Calculated properties

1. TiNbGe$_{2}$Si$_{2}$ (C2): PBE average DOS within approximately ±0.2 eV of the Fermi level 0.282 states/eV per atom
2. ordered CrTa$_{0.5}$Nb$_{0.5}$O$_{4}$ (C222): MACE-MPA-0 (machine-learned potential) G$_{Hill}$ 63.19 GPa, E$_{VRH}$ 169.0 GPa, maximum zone-centre vibrational frequency of the computational cell 823.6 cm-1, alloy formation enthalpy from the I$\bar{4}$m2 parent compounds CrNbO$_{4}$ and CrTaO$_{4}$ 0.262 meV/atom, Poisson's ratio ν$_{H}$ in the Hill approximation 0.337, polycrystalline longitudinal sound velocity 6.780 km/s; vs experimental value: CrTa0.5Nb0.5O4 (alloy, P42/mnm): shear modulus 119 GPa (impulse excitation), Young's modulus 291 GPa (impulse excitation)
3. ordered K$_{0.5}$Na$_{0.5}$SbO$_{3}$ (R3): r²SCAN formation energy from the elements -1.83 eV atom⁻¹
4. η-carbide-type Zr$_{4}$Pd$_{2}$O: PBEsol (remark: doubtful) average DOS within approximately ±0.4 eV of the Fermi level 0.970 states/eV per atom